Computed values

Task: estimate the HSE06 result for CsIn4I5 [R-3m].
Answer: calculated direct gap E_g,dir 2.249 eV, orientationally averaged effective hole mass (harmonic average) 0.572 m₀, VRH shear modulus G 5.40 GPa, Hill-averaged Young's modulus 14.20 GPa, elastic modulus C11 19.57 GPa and elastic modulus C12 7.66 GPa

Task: estimate the DD-RSH-CAM result for Li3NbO4 [I-43m].
Answer: calculated direct gap E_g,dir 7.107 eV and median optical transition energy E_med 11.94 eV

Task: estimate the PBEsol result for Hg2Mg3S4Se [R3m].
Answer: calculated direct gap E_g,dir 0.533 eV

Task: estimate the DD-RSH-CAM result for AlNbF8 [Amm2].
Answer: calculated direct gap E_g,dir 10.73 eV and median optical transition energy E_med 18.21 eV

Task: estimate the HSE06+D3 result for C2H6Cl5TaTe [Cmc21] (shear strain of +1.8% between the [010] and [001] directions).
Answer: calculated direct gap E_g,dir 2.806 eV, ΔE vs. the undeformed cell 0.064 meV/atom and shear stress τ 0.088 GPa

Q: What does HSE06 give for Ge2Te3 [P1]?
A: The calculated direct gap E_g,dir is 0.933 eV.

Task: estimate the CAM-B3LYP result for wurtz-kesterite Cu2ZnSiS4 (biaxial ε_∥ = -4.5%, (001) plane).
Answer: calculated direct gap E_g,dir 5.950 eV
Measurements on unstrained Cu2ZnSiS4 (wurtz-stannite, Pmn21) find a smallest direct gap of 3.39 eV (single crystal, E perpendicular to c, extrapolated to 0 K, piezoreflectance).

Task: estimate the TASK result for SiBr4 [I-43m] (at 1 GPa).
Answer: calculated direct gap E_g,dir 5.640 eV

Q: What does B3LYP give for PSiF7 [P-1]?
A: The calculated direct gap E_g,dir is 5.581 eV.

Q: What does HSEsol give for Al2InGa5As7Sb [Pm] (ε_[001] = +0.5%, uniaxial) (remark: doubtful: the result may owe much to the strain of another method's geometry)?
A: The calculated direct gap E_g,dir is 0.279 eV.

Task: estimate the DSH result for Al2PAs [R3m] (biaxial ε_∥ = -0.8%, (10-10) plane).
Answer: calculated direct gap E_g,dir 3.081 eV

Task: estimate the r2SCAN result for Cu4SiGeS6 [P1].
Answer: calculated direct gap E_g,dir 0.787 eV

Task: estimate the HSE06 result for GaIn4P2As3 [R3m].
Answer: calculated direct gap E_g,dir 0.693 eV

Q: What does r2SCAN give for H8NC3Cl [P21/c] (ε_[010] = +1.2%, uniaxial)?
A: The calculated direct gap E_g,dir is 6.224 eV.

Task: estimate the DSH result for α-MoO3 [Pnma] (+0.8% biaxial strain in the (100) plane).
Answer: calculated direct gap E_g,dir 5.029 eV
Experiment gives MoO3 (orthorhombic alpha-MoO3, Pnma) a smallest direct gap of 3.2 eV (nanostructure, diffuse reflectance spectroscopy).

Task: estimate the QSGW result for B4P3As [I-42m] (ε_[001] = -3%, uniaxial).
Answer: calculated direct gap E_g,dir 1.648 eV

Task: estimate the HSE06+D3(BJ) result for C10H4Bi2S2 [P21/c] (biaxial ε_∥ = -1%, (001) plane) (remark: doubtful).
Answer: calculated direct gap E_g,dir 0.766 eV

Q: What does sX-LDA give for NaAg3SnTe4 [P-43m]?
A: The calculated direct gap E_g,dir is 0.226 eV.

Q: What does HSE06 give for Ba5SrTi4O14 [Amm2] (P = 1.5 GPa)?
A: The calculated direct gap E_g,dir is 3.403 eV.

Task: estimate the HSE06+D3(BJ) result for C6H6N4O2 [P-1] (biaxial ε_∥ = -1%, (100) plane).
Answer: calculated direct gap E_g,dir 3.997 eV

Task: estimate the HSE06 result for CuGaTe2 [P-4m2].
Answer: calculated direct gap E_g,dir 0.741 eV and median optical transition energy E_med 4.535 eV
Measurements on CuGaTe2 (chalcopyrite, I-42d) find a band gap of 1.2 eV (300 K).

Task: estimate the rev-vdW-DF2 result for HfTiSnS6 [R-3] (under uniaxial strain of +2.25% in the [11-20] direction, other dimensions fixed).
Answer: calculated direct gap E_g,dir 0.657 eV

Q: What does DD-PBE0+SOC give for C15Bi2O15W3 [P-1] (P = 0.5 GPa)?
A: The calculated direct gap E_g,dir is 2.903 eV.

Q: What does r2SCAN+rVV10 give for H4PbNCl3 [R3]?
A: The calculated direct gap E_g,dir is 3.265 eV.